Simulation summary

crystal; symmetry; case; method; result; experiment
W4NiGaC2; P-6m2, #187; cell parameters taken from V4NiGaC2; vdW-DF-cx; electronic density of states near the Fermi level (within about 0.2 eV) 0.747 states/eV per atom; -
InNiSn; F-43m; -; LDA (VWN); "electronic density of states near the Fermi level (within about 0.2 eV) 0.391 states/eV per atom; average Fermi velocity 8.838 10⁵ m/s"; -
SnTiGe2Te2; P4mm, #99; uniaxial ε_[001] = +2.4%, ε_⊥ = 0; rev-vdW-DF2; "electronic density of states near the Fermi level (within about 0.2 eV) 0.488 states/eV per atom; ΔE vs. the undeformed cell 3.632 meV atom⁻¹; uniaxial tensile stress (negative in compression) 2.038 GPa"; -
WS; I41md, #109; cell parameters taken from NbS; r2SCAN+SOC; "electronic density of states near the Fermi level (within about 0.2 eV) 0.767 states/eV per atom; average Fermi velocity 3.834 10⁵ m/s"; -
Pd2Ag2Al; I4/mmm; +4.5% shear strain between [100] and [001]; r²SCAN; "electronic density of states near the Fermi level (within about 0.2 eV) 0.252 states/eV per atom; ΔE vs. the undeformed cell 5.902 meV atom⁻¹; shear stress 2.762 GPa"; -
W2TiSiC4; P3m1, #156; +2% (0001) biaxial strain; HSE; "electronic density of states near the Fermi level (within about 0.2 eV) 0.358 states/eV per atom; ΔE vs. the undeformed cell 10.57 meV atom⁻¹; mean biaxial stress (tension positive) 6.727 GPa"; -
gamma′-Ni3Al; -; -; revTPSS; "electronic density of states near the Fermi level (within about 0.2 eV) 0.714 states/eV per atom; average Fermi velocity 2.710 10⁵ m/s; spin polarization near E_F -55.95 %; maximum local spin moment 0.290 Bohr magnetons"; ordered moment = 0.075 μB (cubic Cu3Au type (L1_2), for Ni, magnetisation)
LaScPt2Ge2; P-3m1, #164; -; DFT-LDA; electronic density of states near the Fermi level (within about 0.2 eV) 0.384 states/eV per atom; -
Hf2ZrRh; P4/mmm, #123; -; DFT-LDA; electronic density of states near the Fermi level (within about 0.2 eV) 0.876 states/eV per atom; -
Zr2S2SeTe; P3m1, #156; +0.5% (0001) biaxial strain; DFT-LDA; "electronic density of states near the Fermi level (within about 0.2 eV) 0.271 states/eV per atom; ΔE vs. the undeformed cell 0.477 meV atom⁻¹; mean biaxial stress (tension positive) 0.716 GPa"; -
Fe5Sn; Cmmm, #65; cell parameters taken from Fe5Ge; HSE; "electronic density of states near the Fermi level (within about 0.2 eV) 0.342 states/eV per atom; spin polarization near E_F -26.61 %; maximum local spin moment 3.054 Bohr magnetons"; -
BaAg2Ga; R-3m; -; MS-B86bl; "electronic density of states near the Fermi level (within about 0.2 eV) 0.523 states/eV per atom; average Fermi velocity 5.964 10⁵ m/s"; -